crystal  space group  system  functional  volume [Å³/atom]  experimental value
C₅H₅BO₄  P2₁/c, monoclinic  (001)-plane biaxial strain: +1.2%  r2SCAN+D3(BJ)-ATM  9.8  unstrained C5H5BO4 (P21/c): volume 10.04 Å³/atom (100 K, diffraction)